DFT results

Q: What does PET-MAD-S 1.6+D3(BJ) (machine-learned potential) give for orthorhombic TiSrO3 in Amm2, #38?
A: The atomic volume is 11.8 Å³ per atom.
In the lab, TiSrO3 (Pm-3m) shows a volume of 11.91 Å³/atom (diffraction).

Task: estimate the DFT (LDA) result for GeSiO4 in C2 (-1% biaxial strain in the (001) plane).
Answer: total energy per atom referenced to zero strain 0.631 meV atom⁻¹ and mean biaxial stress (tension positive) -0.759 GPa